[PET-OMat-S (machine-learned potential)] monoclinic Pb3SeTe2 (#15): atomic volume = 34 Å^3/atom
[r²SCAN] orthorhombic Ca2MgAsSb (#36): average electron effective mass = 0.33 m₀
[r²SCAN] cubic PuRu (110) (#221), 4.7 Å thick (remark: doubtful): net magnetic moment μ = 2.2 Bohr magnetons per atom
[HSE] cubic Cs2InBiI6 (#225): calculated E_gap = 0.9 eV
[SevenNet-0 (machine-learned potential)] CaAu3Zn3 (P63/m), (0001) surface, 10.5 Å film: γ_surf = 0.6 J/m²
[GGA-PBEsol] orthorhombic IrNi5 (010) (#38), 5.1 Å thick: electronic density of states near the Fermi level (within about 0.2 eV) = 1.940 states/eV per atom, electron spin polarization in an energy window around E_F = -51.60 %, maximum site-projected spin moment = 0.826 Bohr magnetons
[GGA-PBEsol] cubic ZrAu2Al (#225), Hf-for-Zr substitution, on 1 of 8 sublattice sites: electronic density of states near the Fermi level (within about 0.4 eV) = 0.348 states/eV per atom
[rVV10] SnPt2SSe5 (P3m1), neutral S vacancy, 36-atom cell, from the pure elements: E_form = 1.8 eV
[HSE12s] FePd7 (Fm-3m): electronic density of states near the Fermi level (within about 0.4 eV) = 0.464 states/eV per atom, electron spin polarization in an energy window around E_F = -61.58 %, maximum site-projected spin moment = 4.026 Bohr magnetons
[GGA-PBEsol] Pt2Ni3Al5 (P2/m): electronic density of states near the Fermi level (within about 0.2 eV) = 0.356 states/eV per atom
[GGA-PBEsol] SrPb3Sb2O (Imm2): atomic volume = 28 Å^3/atom
[r²SCAN] SrPd2AsP3 (Imm2): electronic density of states near the Fermi level (within about 0.4 eV) = 0.228 states/eV per atom, shear modulus (VRH average) = 31.62 GPa, VRH Young's modulus = 85.16 GPa, Hill-averaged Poisson ratio = 0.347, polycrystalline longitudinal elastic wave velocity v_l = 4.959 km/s, transverse sound velocity v_t of the polycrystalline aggregate = 2.403 km/s
[BEEF-vdW] LaAu2AgAl2 (P-3m1), neutral C interstitial, 24-atom cell, from the pure elements (remark: doubtful: it includes the strain energy of another functional's geometry): E_form = 1.4 eV
[r2SCAN+rVV10] CsCl-type cobalt monosilicide (#221), Pd-for-Co substitution, on 1 of 16 sublattice sites: substitutional energy = 1.4 eV
[GGA-PBEsol] HfTiCu, (110)-oriented film, ca. 11 Å thick: E_vac − E_F = 4.0 eV
[HSE] tetragonal In5GaS8 (#82), neutral H in an interstitial position, 28-atom supercell, referenced to the pure elements (remark: doubtful: it includes the strain energy of another functional's geometry): E_form = 0.6 eV
[HSE] H4NF (P-43m): atomic volume = 6 Å^3/atom [measured: H4NF (P63mc): volume 10.17 Å³/atom (diffraction)]
[r2SCAN+D3(BJ)] triclinic MoSCl3 (#2), As-for-S substitution, on 1 of 8 sublattice sites: cell length a = 6.432 angstrom, cell parameter along the b axis = 8.743 angstrom, c lattice constant = 9.563 angstrom, average distance from the dopant site to its nearest neighbor = 2.197 angstrom, atomic volume change ΔΩ/Ω_0 = 0.796 %
[r2SCAN+SOC] orthorhombic Sc3Te4 (#65), neutral vacant Sc site (site 2 of 2), 28 atoms per supercell: electronic density of states near the Fermi level (within about 0.4 eV) = 0.215 states/eV per atom
[EAM (force field)] trigonal Ti2MoAl8Ni (#156): atomic volume = 17 Å^3/atom
[rev-vdW-DF2] zincblende beryllium sulphide (#216), Ir-for-Be substitution, on 1 of 27 sublattice sites: total magnetization of the cell = 3.001 Bohr magnetons, maximum site-projected spin moment = 1.492 Bohr magnetons
[N12] monoclinic Sc5AsSe5 (100) (#12), 17.1 Å thick (remark: doubtful: it includes the strain energy of another functional's geometry): γ_surf = 1.2 J/m²
[mBEEF] rhombohedral BaGe7P12 (#148), Sn-for-Ge substitution (6-fold site), on 1 of 14 sublattice sites: calculated largest gap near E_F = 1.458 eV, calculated energy gap between occupied and unoccupied states = 1.458 eV [measured: undoped BaGe7P12 (R-3): band gap 1.6 eV (powder, diffuse reflectance)]
[LDA] La5Sn3Cl (P63/mcm), C substituting for Cl, 1 in 4: electronic density of states near the Fermi level (within about 0.4 eV) = 0.721 states/eV per atom